Calculated properties

We ran OFR2 on TmAu<sub>2</sub> in I4/mmm, No. 139 and found that its formation energy is -0.93 eV per atom.
When CdP4 in P21/c is calculated with vdW-DF-cx, the cell parameter a is 5.240 Å, the b-axis lattice constant is 5.135 Å, the cell parameter along the c axis is 7.624 Å and the unit cell parameter beta is 99.36 °. Experiment gives it a = 5.27, b = 5.19, c = 7.66 Å (X-ray diffraction, on the paper's own axes).
We ran revPBE on ZnS2 in Pa-3 and found that its cell volume per atom is 18.5 Å³ per atom.
We ran revTPSS on pyrite-type RuO<sub>2</sub> and found that its calculated band gap is 0.00 eV. Experimentally, RuO2 (P42/mnm) has a band gap of 0 eV (a metal, no gap).
When GdScS<sub>3</sub> in Pnma, No. 62 is calculated with B3LYP (remark: in its own antiferromagnetic order), the net magnetic moment μ is 0.00 μB per atom.
We ran r²SCAN+rVV10 on CaTe2O5 in P21/c and found that its cell volume per atom is 16.5 Å³ per atom. In the lab, it shows a volume of 16.87 Å³/atom (293 K, diffraction).
We ran BLYP on Th<sub>2</sub>Se<sub>5</sub> in Pbcn, No. 60 and found that its cell volume per atom is 26.4 Å³ per atom. Experimentally, Th2Se5 (Pbcn) has a volume of 24.07 Å³/atom (diffraction).
We ran vdW-DF-cx on ThSi<sub>2</sub> in P6/mmm, No. 191 and found that its cell parameter a is 4.109 Å and its cell parameter along the c axis is 4.129 Å. Experiment gives it a = 3.985, c = 4.22 Å (diffraction).
We ran PBE0 on RbAuCl<sub>4</sub> in C2/c, No. 15 and found that its cell volume per atom is 31.9 Å³ per atom. Experimentally, RbAuCl4 (C2/c) has a volume of 29.33 Å³/atom (diffraction).
When β-AgI in P63mc is calculated with r²SCAN+D4, the bulk modulus B<sub>0</sub> is 31 GPa. Experiment gives AgI (P63mc) a bulk modulus of 24 GPa (B4, 295 K).
When KCN in Pmmn is calculated with LAK (remark: in the model cell's axes, which needn't be the real crystal's), the elastic stiffness constant C<sub>11</sub> is 33.7 GPa, the elastic stiffness constant C<sub>12</sub> is 4.7 GPa, the elastic stiffness constant C<sub>13</sub> is 26.9 GPa, the elastic stiffness constant C<sub>33</sub> is 39.6 GPa, the elastic stiffness constant C<sub>44</sub> is 3.3 GPa and the elastic stiffness constant C<sub>66</sub> is 4.6 GPa.
We ran PBE0 on rock-salt KBr (remark: of the electrons alone, at long wavelengths) and found that its optical refractive index is 1.55 and its birefringence magnitude is 0.000. Measurements on it find a refractive index of 1.54 (at 1550 nm).